DFT results

crystal, space group, case, measured, method, remark, calculated minimum direct energy gap [eV]
Al2InSb3, #156, +1% uniaxial strain parallel to [1-100], -, PBE0, -, 1.683
HgCd2F6, #164, -, -, HSE06@PBE, -, 3.915
Al6PAs5, Pm, -3% biaxial strain in the (001) plane, -, HSE06@PBE, -, 1.791
h-BN, #194, +2.4% uniaxial strain parallel to [11-20], "BN (hexagonal (h-BN), P63/mmc): smallest direct gap = 6.4 eV (film, 300 K, photocurrent spectroscopy)", HSE06@PBE, -, 4.727
Zr3Si3N8, #6, -, -, MS2, -, 2.145
In5AlN6, P3m1, -, -, HSE06+D3(BJ), -, 0.771
zinc-blende GaP, #216, -, "smallest direct gap = 2.78 eV (zincblende, 300 K, at zone centre)", HSE06@PBE, -, 2.779
zinc-blende CdS, #216, -1.5% (110) biaxial strain, "unstrained CdS (sphalerite, F-43m): band gap = 2.42 eV (298 K)", B3PW91, -, 2.319
Ta2ScLaSe8, #8, -, -, DFT-HSE06, -, 1.244
AuLiI4, #14, +1.5% (001) biaxial strain, -, HSE06@PBE, -, 1.124
SrCaTi2O6, P4/mmm, on the lattice of BaCaTi2O6, -, DFT-HSE06, -, 3.298
La2O2Se, #164, -1% (0001) biaxial strain, -, HSE06@PBE, -, 3.861
cinnabar-type HgSe, -, +1.5% (0001) biaxial strain, unstrained HgSe (F-43m): band gap = 0.0 eV (zero-gap material), LAK, -, 1.167
ordered Sn0.5Si0.5O2, #65, -0.5% (010) biaxial strain, -, DFT-PBEsol, -, 2.195
NbLuO4, #141, -, -, DFT-r2SCAN, -, 4.469
Ga3InTe2Se2, #156, "ε_biax = -2.4% in the (0001) plane, all other strains zero", -, HSE06@PBE, -, 1.314
Ga6P2As3Sb, Cm, +2.25% shear strain between [100] and [010], -, PBE0@PBE, doubtful: a single step from semilocal orbitals may not be sound here, 1.474
ordered Sn0.5Ge0.5O, #129, +0.8% (001) biaxial strain, -, DFT (LDA), -, 1.901
beta-H2CdO2, -, -, -, HSE06@PBE, -, 3.647
Ga2AlYN4, #6, -, -, HSE06+D3(BJ)-ATM, -, 3.222
SnTiSr2O6, #87, -, -, r2SCANh, -, 4.217
rutile (TiO2), -, "ε_biax = +1.5% in the (100) plane, all other strains zero", "unstrained TiO2 (rutile, P42/mnm): smallest direct gap = 3.2 eV", DFT (LDA), -, 1.749
InScYN3, #156, -, -, DFT-r2SCAN, -, 2.397
Cu2InAlS4, P-3m1, -, -, DFT-PBE, -, 1.278
CdI2-type SnSe2, -, "+2.25% uniaxial deformation along [11-20], cell otherwise fixed", "unstrained SnSe2 (CdI2 type (C6), P-3m1): smallest direct gap = 1.62 eV (direct transition, optical absorption)", DFT-HSE06, -, 1.170
SrBa2O3, #164, at 3 GPa, -, GW (G₀W₀@PBE), -, 3.691
CuThRbS3, #63, -, -, DFT-r2SCAN, -, 2.305
rock-salt BaS, -, -, "smallest direct gap = 3.94 eV (NaCl type, single crystal, 2 K, direct gap at X point)", HSE03, -, 2.984
TiZrHf2O8, #6, -, -, AM05, -, 3.034
ScBN2, #156, -, -, GW (G₀W₀@PBEsol), -, 3.658
MoCaSr2O6, #225, at 1.5 GPa, "MoCaSr2O6 (P21/c) at ambient pressure: optical gap = 2.7 eV (at room temperature, from the onset of optical absorption)", PBE0@PBE, -, 4.631
Ag3AsS3, #161, +3% uniaxial strain parallel to [0001], unstrained Ag3AsS3 (R3c): smallest direct gap = 2.17 eV (optical absorption), HSE06@PBE, -, 2.301